Ca2La2Ag2SeS5 (Cm) by DFT-r2SCAN -> cell volume per atom 24.6 A^3/atom
Mg₅SeS₂Te₂ (Imm2, orthorhombic) by DFT-PBEsol -> cell volume per atom 27.1 A^3/atom
Li₂MgHgF₆ (R3, rhombohedral) by DFT-PBEsol -> cell volume per atom 11.2 A^3/atom
MgCd2HgSSe3 (Pm) by PET-OMAD-S (machine-learned potential) -> cell volume per atom 26.9 A^3/atom
Co₄Nb₃V (I4/mmm, tetragonal) by SOGGA -> cell volume per atom 12.9 A^3/atom
TiTaO4 (I41md) by SevenNet-l3i5 (machine-learned potential) -> cell volume per atom 11.5 A^3/atom
HfWZn4 (F-43m) by DFT-PBEsol -> cell volume per atom 14.4 A^3/atom
TaGa₂Al (I4/mmm, tetragonal) by DFT (LDA) -> cell volume per atom 15.0 A^3/atom
MgY₄Se₇ (Cm, monoclinic) by DFT (LDA) -> cell volume per atom 23.7 A^3/atom
Ba2InO3Br (P4/nmm), -1% biaxial strain in the (001) plane by PET-OMat-S (machine-learned potential) -> cell volume per atom 21.0 A^3/atom
cobalt ditelluride (CoTe₂) (P3̄m1, trigonal) by r2SCAN+SOC -> cell volume per atom 23.3 A^3/atom [lab value: CoTe2 (Pnnm): volume = 21.60 Å³/atom (diffraction)]
SrCdCu4O6 (Pmm2), +1.2% biaxial strain in the (001) plane by MACE-MPA-0 (machine-learned potential) -> cell volume per atom 13.2 A^3/atom
BeCdSi2As4 (I-4), -0.75% uniaxial strain along [001] by WC -> cell volume per atom 21.2 A^3/atom
Zr₃PdAu₅Al₃ (Imm2, orthorhombic) by optB88-vdW -> cell volume per atom 18.1 A^3/atom
GaNbF₆ (Fm3̄m, cubic) by DFT-PBEsol -> cell volume per atom 22.4 A^3/atom
Au₃Cu (Cmmm, orthorhombic) by optB88-vdW -> cell volume per atom 16.6 A^3/atom [lab value: Au3Cu (Pm-3m): volume = 17.07 Å³/atom (diffraction)]
InGa₅As₆ (P31m, trigonal), uniaxial [112̄0] strain of -3% by DFT-r2SCAN -> cell volume per atom 23.2 A^3/atom
In₂Al₃AsBi₄ (R3m, rhombohedral) by HISS -> cell volume per atom 31.9 A^3/atom
AuCu₂Zn (P4/mmm, tetragonal) by DFT-HSE06 -> cell volume per atom 13.9 A^3/atom
Pb₄HgSe₂Te₃ (R3m, rhombohedral) by MACE-MPA-0 (machine-learned potential) -> cell volume per atom 32.3 A^3/atom
Sr₃Lu₄O₉ (R3, rhombohedral) by DFT-PBEsol -> cell volume per atom 15.1 A^3/atom
CoNiAg₄ (P4/mmm, tetragonal) by MACE-MPA-0 (machine-learned potential) -> cell volume per atom 15.7 A^3/atom
HfRu₂Ge (P4/mmm, tetragonal) by PET-OMAD-S (machine-learned potential) -> cell volume per atom 14.8 A^3/atom
tin monoxide (SnO) (P6₃mc, hexagonal) by r2SCAN+rVV10+SOC -> cell volume per atom 18.8 A^3/atom [lab value: SnO (P4/nmm): volume = 17.46 Å³/atom (diffraction)]
D022 VNi₃, uniaxial [001] strain of -0.8% by MEAM (force field) -> cell volume per atom 12.0 A^3/atom [lab value: unstrained VNi3 (I4/mmm): volume = 11.31 Å³/atom (diffraction)]
MgRhNiIn (F-43m) by WC -> cell volume per atom 15.1 A^3/atom
MgTl₂O₂ (R3̄m, rhombohedral) by r2SCAN+rVV10 -> cell volume per atom 16.6 A^3/atom
2H-VTe2 (P63/mmc) by rVV10 -> cell volume per atom 26.6 A^3/atom [lab value: VTe2 (C2/m): volume = 24.47 Å³/atom (diffraction)]
NbV₂MoB₄ (Amm2, orthorhombic) by DFT-PBEsol -> cell volume per atom 9.8 A^3/atom
bismuth selenochloride (BiSeCl) (Cmc2₁, orthorhombic) by r2SCAN+D3(BJ)-ATM -> cell volume per atom 30.0 A^3/atom
ordered Sn₀.₅Ge₀.₅ (Pmma, orthorhombic), at 6 GPa by GFN1-xTB (tight binding) -> cell volume per atom 26.2 A^3/atom
Sr₂TaNbO₇ (Cm, monoclinic) by DFT-PBEsol -> cell volume per atom 17.6 A^3/atom